Formula & Space group & System & Method & Remark & Result & lab value \\
\hline
MgSc2CAs & P4/mmm & - & r²SCAN & without LO-TO splitting & ω_max(Γ) 687 cm⁻¹ & - \\
Ga2Al2As3Sb & R3m, #160 & - & LDA & - & mean atomic volume 23.7 Å^3/atom & - \\
beryllium telluride (BeTe) & P-3m1, #164 & - & r2SCAN+rVV10 & - & mean atomic volume 23.7 Å^3/atom & - \\
LaPdSb & F-43m & - & PET-OMat-S (machine-learned potential) & - & longitudinal wave velocity of the polycrystalline aggregate 4.014 km/s; polycrystalline transverse sound velocity 2.157 km/s; ΘD (elastic) 239.6 K & - \\
BaCd3Te4 & P4/mmm & - & r2SCAN+D4 & - & DOS near EF (about ±0.2 eV) 0.393 states/eV per atom & - \\
NaCa2BiO & P4/mmm, #123 & - & SOGGA & - & lowest Γ-point phonon frequency excluding acoustic modes (imaginary reported as negative) 108.0 cm⁻¹ & - \\
Hf2MoFe & Fm-3m, #225 & - & HSEsol & - & bulk modulus B 177 GPa & - \\
silicon (Si) & Cmmm, #65 & - & WC & - & DOS near EF (about ±0.4 eV) 0.365 states/eV per atom & - \\
La2AuGe & Amm2, #38 & - & GGA-PBEsol & - & bulk modulus B 68 GPa & - \\
scandium oxysulfide (Sc2O2S) & P-3m1, #164 & - & MACE-MPA-0+D3(BJ) (machine-learned potential) & without LO-TO splitting & ω_max(Γ) 455 cm⁻¹ & - \\
full-Heusler MnCo2Si & - & -1% (001) biaxial strain & GGA-PBEsol & - & net spin moment 1.25 μB per atom & unstrained MnCo2Si (Heusler L2_1, Fm-3m): saturation moment per atom 1.25 μB (low temperature magnetometry) \\
HGaO2 & Cmc21 & - & HSE & - & calculated E_gap 5.19 eV & HGaO2 (α, orthorhombic, Pnma): optical gap 5.27 eV (direct allowed, sol-gel film on quartz annealed at 300 C, UV-VIS absorption) \\